DFT results

compound; space group; case; method; calculated energy gap [eV]; experiment
MoSTe; Cm; two-dimensional crystal, 3 layers; r2SCAN meta-GGA; 0.9; -
Hf2SrBaO6; I-42m; -; PBE0@PBE; 6.3; -
Nb4C5; I4/m; -; DFT (PBEsol); 0.0; -
GeTe; -; (100) film, about 12 Å thick, with Sn for the outermost Ge; DFT (PBEsol); 0.0; -
Ni2LaGe2; Fmmm; -; revPBE; 0.0; Ni2LaGe2 (I4/mmm): band gap = 0 eV (a metal, no gap)
InGaN2; Pmc21; (010) surface, 17.7 Å film; HSE06@PBE; 1.3; In0.5Ga0.5N (alloy, wurtzite, P63mc): band gap = 1.75 eV (film, 295 K, optical absorption)
rock-salt YN(001); -; 12.3 Å film; HSE06@PBE; 1.4; bulk YN (Fm-3m): band gap = 1.5 eV
1T-SnS2; -; two-dimensional crystal, 1 layer; RPBE+D3(BJ); 1.6; SnS2 (P-3m1): band gap = 2.27 eV (monolayer)
hexagonal MgCsCl3; -; -; HSE06 hybrid DFT; 6.5; band gap = 8.5 eV
Au3In; -; (100) film, about 7 Å thick, with Li for the outermost Au; DFT-LDA; 0.0; -
WMoS4; C2/m; -; PBE0@PBE; 2.0; WMoS4 (alloy, P63/mmc): band gap = 1.4 eV (photoluminescence at ambient conditions)
ilmenite SnCdO3(0001); R-3; 5.0 Å film; vdW-DF-cx; 2.0; bulk SnCdO3 (ilmenite, R-3): band gap = 3.07 eV
hexagonal-diamond Ge; P63/mmc; (0001) surface, 13.4 Å film, hydrogen-capped; rSCAN; 0.2; -
Zn2HgS2Se(100); Imm2; 3.9 Å film; HSE06@PBE; 3.0; -
GaCuSSe(010); Cc; 11.5 Å film; DFT (PBE); 1.2; bulk GaCuSSe (I-42d): optical gap = 1.92 eV (absorption)
MgTe; -; (11-20)-oriented slab, about 9 Å thick, with S for the outermost Te; HSE06 hybrid DFT; 3.6; -